DFT results

At the r2SCAN+rVV10 level, KScTe2 (space group Fd-3m) shows a volume per atom of 31.7 Å³/atom.

According to r2SCAN, rhombohedral Sr3Bi2Al2O3 (space group R32, no. 155) has an enthalpy of formation of -2.20 eV per atom.

Experiment gives Zn2TaN3 (alloy, P63mc) a band gap of 2.4 eV (film, UV-Vis absorption). According to HSE06, orthorhombic Zn2TaN3 (space group Cmc2_1, no. 36) has a computed direct gap E_g^dir of 3.55 eV and a computed fundamental gap including spin–orbit effects of 3.46 eV.

According to r2SCAN, the (011) surface of BaMg2O3 (space group Immm) has a γ_surf of 1.02 J/m^2.

According to r2SCAN, trigonal Sc3Zr6C8 (space group P-31m, no. 162) (remark: the magnetic order is undecided) has a magnetic moment per atom of 0.05 μB/atom.

At the r2SCAN level, the monoclinic Rb2KHgInTeS3(110) surface (space group P2_1/c, no. 14) shows a γ_surf of 0.25 J/m^2.

At the r2SCAN+rVV10 level, tetragonal La2Pa (space group I4/mmm, no. 139) shows a magnetic moment per atom of 0.00 μB/atom.

According to r2SCAN, tetragonal PaOs2Si2 (space group I4/mmm, no. 139) has a bulk modulus B_0 of 215 GPa.

According to r2SCAN, tetragonal Zr7RhCdIn (space group P4/mmm, no. 123) has a magnetic moment per atom of 0.00 μB/atom.

At the r2SCAN+rVV10 with independent particles and HSE06's gap, where absorption reaches 1 per μm level, tetragonal LaDyO2Cl2 (space group P4/nmm, no. 129) (gap: HSE06, wavelength: 420, thickness: 500) (remark: 0.94 eV above the gap) shows a photon energy at α = 1 × 10⁴ cm⁻¹ of 6.61 eV.

According to rev-vdW-DF2, NdReBr (space group R-3m) (remark: 4f moments left out) has a magnetic moment per atom of 0.00 μB/atom.

At the HSE06 level, rhombohedral Li7NbO6 (space group R3, no. 146) shows a computed E_g of 5.47 eV.

According to r2SCAN, rhombohedral Sc2TaC2H2 (space group R-3m, no. 166) has an enthalpy of formation of -0.83 eV per atom.

According to HSE06, orthorhombic Be3Po2Te (space group Cmc2_1, no. 36) has a magnetic moment per atom of 0.00 μB/atom.

According to r2SCAN, H_i in trigonal Mn2Co3Ge (space group P-3m1, no. 164) has a H binding energy (one added atom) of 0.00 eV, an effective volume of one added hydrogen atom of 3.9 Å³, a difference in total cell magnetic moment (with minus without one interstitial H atom) of 1 μB and a decrease in total magnetic moment on adding one H atom of -1.00 μB.

At the r2SCAN level, rhombohedral Mg2Ni3Pt (space group R-3m, no. 166) shows a shear modulus of 68 GPa and a Young's modulus E of 175 GPa.

According to r2SCAN+rVV10, CsLiGa2Te2Se2 (space group I-4m2) has a volume per atom of 29.0 Å³/atom.

At the r2SCAN level, neutral V_Ga in trigonal Ga5As3Te3 (space group P31m, no. 157) shows a change in net spin moment caused by a single vacancy of 0.00 μB.

Experimentally, Ba2MgMoO6 (Fm-3m) has a band gap of 2.7 eV (powder, diffuse reflectance). At the HSE06 level, Ba2MgMoO6 (space group Fm-3m) shows a computed E_g of 3.45 eV.

According to r2SCAN, the (111) surface of Hf8N (space group Pnnm) has a γ_surf of 2.24 J/m^2.

According to r2SCAN, cubic Ni4Si7P (space group P-43m, no. 215) has a mass density of 4.87 g/cm3, a signed distance to the hull of all other phases (positive above) of 78 meV atom⁻¹, a cohesive energy per atom of 4.85 eV per atom and a Fermi-level density of states of 0.30 per eV per atom.

At the r2SCAN+D4 level, orthorhombic Li3SbTe3 (space group Pna2_1, no. 33) shows a mass density of 4.46 g/cm3 and a signed distance to the hull of all other phases (positive above) of 50 meV atom⁻¹.

According to r2SCAN, trigonal CsLuAu2Sb2 (space group P-3m1, no. 164) has a bulk modulus B_0 of 44 GPa.

At the r2SCAN level, monoclinic KMo2O5 (space group C2/m, no. 12) shows a volume per atom of 12.7 Å³/atom.